How well do first-principles methods describe Mn3GaC (Pm-3m)?

Volume: calculated: HISS 14.56 Å³/atom; PET-OMat-S (machine-learned potential) 11 Å³/atom; r²SCAN+rVV10 12.43 Å³/atom; r2SCAN meta-GGA 12.59 Å³/atom; DFT (PBEsol) 10.63 Å³/atom; HSE06 hybrid DFT 14.33 Å³/atom | lab: 11.83 Å³/atom (diffraction)
Lattice constant a: calculated: r2SCAN meta-GGA 3.973 Å | lab: 3.899 Å (powder, diffraction); 3.898 Å (cubic perovskite, X-ray diffraction); 3.894 Å (295 K)
Net moment: calculated: HSE06 hybrid DFT 2.384 μB/atom; DFT-LDA 1.134 μB/atom; r²SCAN+rVV10 0 μB/atom; r2SCAN meta-GGA 0 μB/atom; HISS 2.408 μB/atom; DFT (PBEsol) 0.765 μB/atom | lab: 0.6622 μB (saturation moment per atom, powder, in a saturating field, 4.2 K, high-field magnetisation)